First-principles data

When Pd2CuGa (P4/mmm) (-0.8% biaxial strain in the (001) plane) is calculated with PBEsol+SOC, the calculated band gap is 0.00 eV.
We ran LAK on β-AgAlO₂ and found that its calculated band gap is 1.46 eV. In the lab, AgAlO2 (Pna21) shows a band gap of 2.83 eV.
When AgLa₃N₃ (P4/mmm) is calculated with DFT-LDA, the calculated band gap is 0.00 eV.
We ran HSE06 hybrid DFT on Cd₄HgTe₆Zn (P3m1) (+2% uniaxial strain along [0001]) and found that its calculated band gap is 0.99 eV.
When P2-type CoNaO₂ (+1.5% shear strain between [1-100] and [0001]) is calculated with DFT (PBEsol) (remark: doubtful: two programs disagree under PBEsol), the calculated band gap is 0.88 eV.
When CdHg₂S₅Zn₂ (R3m) is calculated with r2SCAN meta-GGA, the calculated band gap is 0.67 eV.
We ran rSCAN on GaHgZr₂ (P4/mmm) and found that its calculated band gap is 0.00 eV.
We ran rVV10 on AgCuNiSn (Pmmm) and found that its calculated band gap is 0.00 eV.
We ran PBEsol+SOC on AlCu₂Ti (Fm3̄m) and found that its calculated band gap is 0.00 eV.
When Br₄Cl₂LuY (C2) (+0.75% biaxial strain in the (001) plane) is calculated with vdW-DF2, the calculated band gap is 3.96 eV.
When In (I4/mmm) is calculated with M06-SX, the calculated band gap is 0.00 eV. Experimentally, it has a band gap of 0 eV (a metal, no gap).
When RuCo4Al5 (P4/mmm) is calculated with HISS, the calculated band gap is 0.00 eV.
We ran r2SCAN meta-GGA on O₄SiW (I4₁md) (Imm2 order) (remark: doubtful: a label or description may not fit the structure that was computed) and found that its calculated band gap is 0.77 eV.
When C₈MoNb₄Si₃ (P3m1) (-1.6% biaxial strain in the (0001) plane) is calculated with SOGGA, the calculated band gap is 0.00 eV.
We ran r2SCAN meta-GGA on MgPbPd₄SnY (C2/m) and found that its calculated band gap is 0.00 eV.
When Ir₇Ti (Fm3̄m) is calculated with HSEsol, the calculated band gap is 0.00 eV.
When In2B2NAs3 (Amm2) (at 6 GPa) is calculated with r²SCAN+D4, the calculated band gap is 0.00 eV.
We ran HSEsol on orthorhombic inverse perovskite Ca₃OSi (Pnma) and found that its calculated band gap is 0.59 eV. When it is measured, the band gap is 0.87 eV (powder, diffuse reflectance).
When BaI₆K₂Sn (R3) (at 4 GPa) is calculated with HSE06 hybrid DFT, the calculated band gap is 3.46 eV.
We ran DFT (PBEsol) on Ni3Si (Fm-3m) (on the lattice of Fe3Si) and found that its calculated band gap is 0.00 eV. Experiment gives unstrained Ni3Si (Pm-3m) a band gap of 0 eV (metallic, no gap).
We ran HSE06 hybrid DFT on Al₆TiW₂ (C222) and found that its calculated band gap is 0.00 eV.
We ran HISS on Cu₃Se₂ (R32) (at 8 GPa) and found that its calculated band gap is 0.00 eV.
When AlAu₅ (P4/mmm) is calculated with BEEF-vdW, the calculated band gap is 0.00 eV.
When Ag₃IrTa₄ (Pmmm) is calculated with DFT (PBEsol), the calculated band gap is 0.00 eV.